{"formula": "magnesium zinc sulfide (MgZnS2)", "sg": "#160", "case": "(11-20) surface plane, 3.9 Å thick film", "xc": "HSE06@PBE", "calculated VBM–CBM gap [eV]": 4.27}
{"formula": "(100)-oriented theta-alumina surface", "case": "5.8 Å thick film", "xc": "PBE+D3(BJ)", "E_vac − E_VBM [eV]": 6.97}
{"formula": "BiSb3SeTe5", "sg": "#8", "xc": "PET-OMat-S (machine-learned potential)", "lowest zone-centre optic mode frequency (negative when imaginary) [cm-1]": 35.37}
{"formula": "Rb2S3", "sg": "Cmc21", "case": "(100) surface, 3.7 Å film", "xc": "PBE+D3(BJ)", "E_vac − E_VBM [eV]": 4.57}
{"formula": "thallium indium lead iodide (TlInPb2I6)", "sg": "#38", "xc": "PET-OMAD-S (machine-learned potential)", "atomic volume [A^3/atom]": 39.3}
{"formula": "W4Se5Te3", "sg": "P3m1", "case": "I substituting for Te (site 2 of 3), 1 in 9", "xc": "PBE+D3(BJ)", "unit cell dimension a [Å]": 3.351, "cell parameter along the c axis [Å]": 26.26, "change in average atomic volume [%]": -0.160}
{"formula": "Cu-In-Al compound CuInAl", "sg": "#69", "case": "(110) surface plane, 4.4 Å thick film", "xc": "PBE", "work function φ [eV]": 4.05}
{"formula": "Ni-Cu compound NiCu", "sg": "#187", "case": "(11-20) surface plane, 6.2 Å thick film", "xc": "PBEsol", "E_surf [J m⁻²]": 2.32}
{"formula": "(110)-oriented 3C-silicon carbide surface", "sg": "#216", "case": "4.6 Å thick hydrogen-passivated film", "xc": "PBE", "calculated VBM–CBM gap [eV]": 2.69, "measured": "bulk SiC (3C, F-43m): band gap 2.39 eV"}
{"formula": "Mg3ZnO4", "sg": "R-3m", "case": "N substituting for O (next to 6 Mg), 1 in 36", "xc": "PBE", "unit cell dimension a [Å]": 3.033, "cell parameter along the c axis [Å]": 29.50, "mean dopant–neighbour distance over the 6 closest atoms [Å]": 2.155, "change in average atomic volume [%]": 0.388}
{"formula": "indium gallium aluminum nitride (InGa3Al2N6)", "sg": "#156", "case": "Cd dopant on an Al site (CdAl) (site 1 of 2), 1 out of 6", "xc": "PBE", "remark": "doubtful: it includes the strain energy of another functional's geometry", "substitutional energy [eV]": 4.69}
{"formula": "indium aluminum phosphide (InAl2P3)", "sg": "#36", "case": "(100) surface plane, 17.9 Å thick film", "xc": "rev-vdW-DF2", "remark": "doubtful: it includes the strain energy of another functional's geometry", "E_surf [J m⁻²]": 0.97}
{"formula": "tin platinum sulfide (SnPtS4)", "sg": "#164", "case": "Sb dopant on a Pt site (SbPt), 1 out of 4", "xc": "HSE06", "calculated largest eigenvalue gap in the neighborhood of the Fermi level [eV]": 0.987, "calculated E_gap (HOMO-LUMO) [eV]": 0.000, "largest local magnetic moment (spin contribution) [μB]": 0.110}
{"formula": "2H-tungsten ditelluride", "sg": "#194", "xc": "LDA", "formation energy from the elements [eV per atom]": -0.12, "measured": "WTe2 (Pmn21): formation enthalpy -38 kJ/mol, or -0.131 eV/atom (single crystal, 298.15 K, fluorine combustion calorimetry)"}
{"formula": "(11-20)-oriented Be3CdS3Se surface", "sg": "#160", "case": "3.6 Å thick film", "xc": "HSE03", "E_vac − E_VBM [eV]": 6.97}
{"formula": "tetrataenite (FeNi)", "xc": "PBE", "net magnetic moment μ [μB/atom]": 1.63, "measured": "FeNi (alloy, Fm-3m): saturation moment per atom 1.64 μB (magnetic induction)"}
{"formula": "Al3AsP2", "sg": "P3m1", "case": "Te substituting for P (site 1 of 2), 1 in 18", "xc": "LDA", "remark": "doubtful", "M_tot per cell [μB]": 0.000, "largest local magnetic moment (spin contribution) [μB]": 0.000}
{"formula": "anatase HfO2", "sg": "I41/amd", "case": "(001) surface, 5.2 Å film", "xc": "HSE06@PBE", "calculated VBM–CBM gap [eV]": 5.37, "measured": "bulk HfO2 (monoclinic, P21/c): band gap 5.7 eV"}
{"formula": "CGe2Si6Sn3", "sg": "#8", "xc": "GFN1-xTB (tight binding)", "K0 [GPa]": 99}
{"formula": "TaWC", "sg": "P3m1", "case": "(11-20) surface, 7.7 Å film", "xc": "PBEsol", "density of states within about 0.2 eV of the Fermi energy [states/eV per atom]": 0.718}
{"formula": "Mg3AlCd3", "sg": "Cm", "xc": "optB86b-vdW", "remark": "doubtful: it includes the strain energy of another functional's geometry", "excess enthalpy over a mechanical mixture of C2/m Mg3Al4 and C2/m Mg3Cd4 [meV/atom]": 17.25}
{"formula": "Ga2SSe", "sg": "#156", "case": "As dopant on a Se site (AsSe) (site 2 of 2), 1 out of 8", "xc": "PBE+D3(BJ)", "remark": "doubtful: the moment doesn't fit the electron count, so bands are partly filled on this k-mesh", "calculated largest eigenvalue gap in the neighborhood of the Fermi level [eV]": 0.645, "calculated E_gap (HOMO-LUMO) [eV]": 0.000}
{"formula": "bcc Fe", "sg": "Im-3m", "case": "(111) surface, 8.1 Å film", "xc": "PBE", "net magnetic moment μ [μB/atom]": 2.31}
{"formula": "BiGeSbSe4", "sg": "#160", "case": "neutral Sb vacancy (VSb), 28 atoms/cell", "xc": "rev-vdW-DF2", "average outward displacement of the defect's nearest neighbors [Å]": 0.005, "maximum atomic displacement in the host lattice [Å]": 0.152}